Calculated properties

rhombohedral UO$_2$F$_2$ (space group #166) / HSE06+D3(BJ) (remark: doubtful) / conduction-band effective mass 7.52 m₀
Ti5Mo4 (space group P-3m1), +1.2% biaxial strain in the (10-10) plane / PBEsol / volume 15.7 Å³/atom
TaWO5 (space group C2/c), on the lattice of VWO5 / PBEsol / D(E) averaged from about 0.4 eV below to about 0.4 eV above E$_F$ 0.395 states/eV per atom
tetragonal CaRhPtSi$_2$ (space group #119) / r²SCAN / formation energy per atom -1.01 eV atom⁻¹
SeTe (space group C2/m), +1% biaxial strain in the (001) plane / HSE06+D3(BJ) / D(E) averaged from about 0.2 eV below to about 0.2 eV above E$_F$ 0.232 states/eV per atom / Fermi-surface average of v$_F$ 9.257 10⁵ m/s
Sr2As2O2Se3 (space group C2/m) / r²SCAN / harmonic mean of the directional hole effective masses 0.298 m₀
triclinic CaLa$_3$Pt$_2$Si$_2$ (space group #1) / PET-MAD-S 1.6 (machine-learned potential) / aggregate shear-wave velocity V$_S$ 1.681 km/s / Debye temperature Θ$_D$ from the average sound velocity 191.8 K
hexagonal ZrO (space group #189), at 15 GPa / WC / calculated band gap 0.00 eV
orthorhombic Ag$_3$CuAl$_4$ (space group #47) / r²SCAN (remark: doubtful: two programs disagree under PBEsol) / refractive index at 193 nm 0.915
tetragonal RhCo$_2$Ir$_2$Al$_5$ (space group #123), at the lattice parameters of RhCo$_2$Ni$_2$Al$_5$ / HSE06 / magnetic moment per atom 0.13 μB/atom
vacancy-ordered double perovskite Cs$_2$TeBr$_6$ (space group #225) / CHGNet 0.3.0 (machine-learned potential) / Hill-averaged shear modulus G$_H$ 1.50 GPa / VRH Young's modulus 4.22 GPa / C11 9.20 GPa / C12 6.51 GPa / C44 1.62 GPa / ν$_H$ 0.405
monoclinic MnNi$_2$ (space group #12), uniaxial [010] strain of +1.5% / N12 / D(E) averaged from about 0.4 eV below to about 0.4 eV above E$_F$ 1.200 states/eV per atom / highest spin moment of any atom 2.950 Bohr magnetons
wurtz-kesterite Ag$_2$ZnSiS$_4$, uniaxial [001] strain of +1% / HSE06 / lattice parameter along the a axis 6.447 Å / length of lattice vector b 6.575 Å / cell parameter along the c axis 10.30 Å / crystal density 4.289 g/cc / avg. NN distance r$_{NN}$ 2.262 Å / distance from silicon to the closest atom in its first coordination shell 2.130 Å [measured: unstrained Ag2ZnSiS4 (monoclinic, Pc): density 4.366 g/cm³ (calculated from X-ray cell)]
triclinic ZnInGaSe$_3$Te (space group #1), uniaxial [100] strain of -1.2% / PET-OMAD-S (machine-learned potential) / volume 26.7 Å³/atom
triclinic ZnAl$_3$AsSe$_4$ (space group #1) / PBEsol / conduction-band effective mass 0.16 m₀
SrMg2Hg6 (space group Immm), +1.2% biaxial strain in the (001) plane / HSE06 / calculated band gap 0.00 eV
monoclinic CH$_7$N$_7$O$_4$ (space group #7) / HISS / calculated E$_g$ (direct) 4.595 eV
hexagonal ScTaZn$_4$ (space group #186) / rev-vdW-DF2 / D(E) averaged from about 0.4 eV below to about 0.4 eV above E$_F$ 0.972 states/eV per atom
cubic CsH (space group #221), +3% (111) biaxial strain / PBEsol / volume 27.0 Å³/atom [measured: unstrained CsH (Fm-3m): volume 32.40 Å³/atom (diffraction)]
triclinic Pd$_2$Ni$_{13}$ (space group #2) / r²SCAN / volume 11.2 Å³/atom
SnS2 (space group Fd-3m) / PBEsol / calculated band gap 1.06 eV [measured: SnS2 (phase not stated): band gap 2.18 eV (bulk)]
tetragonal BaMgPH (space group #129), at the lattice parameters of BaMgAsH / HSE06 / avg. NN distance r$_{NN}$ 2.656 Å / mean distance between the phosphorus site and the 4 closest atoms 2.624 Å
tetragonal CaMn$_2$As$_2$ (space group #129) / r²SCAN (remark: not the ground state; doubtful) / D(E) averaged from about 0.2 eV below to about 0.2 eV above E$_F$ 0.408 states/eV per atom
hexagonal Ti$_2$Sn (space group #194), uniaxial [11-20] strain of -1.5% / rMS-RPBEl / D(E) averaged from about 0.2 eV below to about 0.2 eV above E$_F$ 0.534 states/eV per atom
trigonal Na$_2$IrF$_6$ (space group #162), at 2.5 GPa / PBEsol / D(E) averaged from about 0.2 eV below to about 0.2 eV above E$_F$ 0.830 states/eV per atom / spin polarization ratio near the Fermi energy -98.00 % / highest spin moment of any atom 0.550 Bohr magnetons
tetragonal Cu$_2$CdSiS$_4$ (space group #121) / AK13 / strong-absorption onset (α = 10 μm⁻¹) 3.040 eV / reflectance (589 nm) 21.28 % / refractive index at 589 nm 2.712 / Im(ñ) at 589 nm 0.036 / refractive index at 193 nm 2.299 / Im(ñ) at 193 nm 1.332
tetragonal K$_3$SeO$_4$F (space group #140) / PBE0@PBE / calculated band gap 6.94 eV
monoclinic Li$_2$MnZrSe$_4$ (space group #10), magnetic ordering: ferromagnetic / r²SCAN / magnetic moment per atom 0.62 μB/atom
rhombohedral KOsF$_6$ (space group #148) / DD-r²SCANH / highest spin moment of any atom 2.478 Bohr magnetons / median optical excitation energy 16.94 eV
rhombohedral GeBi$_2$Se$_4$ (space group #166), +1.6% (0001) biaxial strain / PBEsol / D(E) averaged from about 0.2 eV below to about 0.2 eV above E$_F$ 0.423 states/eV per atom / total energy per atom referenced to zero strain 1.877 meV/atom / avg. in-plane stress (+ = tension) 0.511 GPa
TaCo4Al5 (space group P4/mmm), +0.5% biaxial strain in the (001) plane / PBEsol+DMFT / maximum long-time d-shell magnetic moment in the paramagnetic phase 0.187 Bohr magnetons / instantaneous d-shell moment (maximum over sites) 1.327 Bohr magnetons / effective mass enhancement 1.352
pyrochlore Sc$_2$Si$_2$O$_7$ (space group #227), [001], [110] shear strain component = +2.25% / r²SCAN (remark: doubtful) / conduction-band effective mass 1.94 m₀